First-principles data

ClHfS$_2$Tl [#11], +3% uniaxial strain along [010] by PET-OMAD-S (machine-learned potential) => ΔE vs. the undeformed cell 5.225 meV atom⁻¹, uniaxial stress σ (positive in tension) 2.173 GPa
SiC [Pnnm], at 9 GPa by GLLB-SC => computed VBM–CBM gap 0.64 eV; vs lab value: SiC (4H, P63mc) at ambient pressure: band gap 3.2 eV (indirect)
Ta3In [P4/mmm] by HSE12s => computed VBM–CBM gap 0.00 eV
LaNiAl4Ge2 [R-3m], +2% biaxial strain in the (0001) plane by WC => DOS within ~0.2 eV of E$_F$ 0.254 states/eV per atom
1T-S$_2$V, +1.2% uniaxial strain along [11-20] by DFT-r2SCAN => computed VBM–CBM gap 0.00 eV
Mg$_2$PbS$_3$ [#164] by DFT-PBEsol => total (electronic + ionic) dielectric constant 28.3
FO$_4$RuSr [#12] by DFT-HSE06 => largest local magnetic moment (spin contribution) 0.436 μ_B
Ir4As4TeSe3 [R3] by DFT-HSE06 => computed VBM–CBM gap 1.91 eV
ordered HfSSe$_{0.5}$Te$_{0.5}$ [#156] by r2SCAN+rVV10 => DOS within ~0.2 eV of E$_F$ 0.168 states/eV per atom
AgY2AsTe2 [No. 119] by mBEEF => conduction-band effective mass 1.29 m0
TiAl3 [I4/mmm], on the lattice of CrAl3 by DFT-r2SCAN => DOS within ~0.4 eV of E$_F$ 0.485 states/eV per atom, highest phonon frequency at q = 0 for the cell used in the calculation 401.9 cm⁻¹
MgCu2HfTe4 [I-42m], -3% biaxial strain in the (001) plane, other dimensions held by DFT-r2SCAN (remark: doubtful) => total (electronic + ionic) dielectric constant 10.8
Ra2SeF2 [I4/mmm] by PBEsol+D4+SOC => conduction-band effective mass 0.24 m0
AlAuS$_2$ [#49] by PBEsol on HSE06 bands + spin-orbit coupling => 300 K electron mobility averaged over x, y and z 286.0 cm²/(V s), direction-averaged hole drift mobility at 300 K 312.5 cm²/(V s)
ordered Cs$_{0.2}$K$_{0.8}$H [#12] by mBJ => computed E$_g$ (direct) 5.360 eV
Co$_3$FePt$_2$ [#10] by PET-OMat-S (machine-learned potential) (remark: without LO-TO splitting) => highest phonon wavenumber at q = 0 (without LO–TO splitting) 263 cm⁻¹
TiZr$_5$ [#12] by PET-OMat-S (machine-learned potential) => mean atomic volume 22.0 Å³/atom
Ag$_2$GeSeTe$_2$ [#36] by DFT-PBEsol (remark: without LO-TO splitting) => highest phonon wavenumber at q = 0 (without LO–TO splitting) 232 cm⁻¹
AgF$_6$GaSn [#143], -3% biaxial strain in the (0001) plane by DFT-HSE06 => computed VBM–CBM gap 4.95 eV
BaSiClF5 [I4mm] by DFT (LDA) (remark: doubtful: the cell and its end members may not have kept one structure) => formation energy referenced to the Fm-3m phases of BaSiF$_6$ and BaSiCl$_6$ -10.73 meV atom⁻¹
ordered Mg$_{0.75}$Cd$_{0.25}$S$_{0.75}$Se$_{0.25}$ [#8] by DFT-HSE06 => mean atomic volume 24.2 Å³/atom
WZ InP, -2.4% biaxial strain in the (11-20) plane by DSH => computed E$_g$ (direct) 1.571 eV; vs lab value: InP (P63mc): band gap 1.42 eV (nanostructure, 300 K, photoluminescence)
HfNSc$_2$Zn [#123] by DFT-r2SCAN => crystal density 6.928 g/cc, average nearest-neighbor distance ⟨d$_{NN}$⟩ 2.363 Å, a-axis lattice constant 4.359 Å, c lattice constant 4.388 Å, mean distance d$_{avg}$ of the 2 nearest atoms from the Hf site 2.194 Å
HIOZr [#166] by TASK => conduction-band effective mass 1.42 m0
C$_2$Nb$_4$SSn [#187] by DFT-PBEsol (remark: without LO-TO splitting) => highest phonon wavenumber at q = 0 (without LO–TO splitting) 661 cm⁻¹
ordered CsLaS$_{0.5}$Se$_{1.5}$ [#156], -0.75% biaxial strain in the (0001) plane by DFT-PBEsol => mean atomic volume 33.6 Å³/atom
C$_2$NbTi [#160] by DFT (LDA) => mean atomic volume 10.5 Å³/atom
Sc2Ni2Si [Immm], -0.75% biaxial strain in the (001) plane by SevenNet-l3i5 (machine-learned potential) => mean atomic volume 15.4 Å³/atom
CGaW$_2$ [#160], +2.4% biaxial strain in the (0001) plane by DFT-HSE06 (remark: without LO-TO splitting) => highest phonon wavenumber at q = 0 (without LO–TO splitting) 643 cm⁻¹
ordered Ba$_{0.5}$Sr$_{0.5}$Au$_2$AgZn$_2$ [#12] by DFT-PBEsol => mean atomic volume 20.7 Å³/atom
Cu$_2$HgS$_4$Si [#121] by DFT-r2SCAN => conduction-band effective mass 0.18 m0
CaGeO$_6$Se [#149] by DFT-HSE06 => mean atomic volume 11.6 Å³/atom